HISS predicts that the Rh2O3(II)-type Ga2O3 (100) surface (thickness t = 11.0 Å) has an electron affinity of 3.07 eV. In the lab, Ga2O3 (C2/m) shows an electron affinity of 4 eV (single crystal, (100) face, photoemission spectroscopy).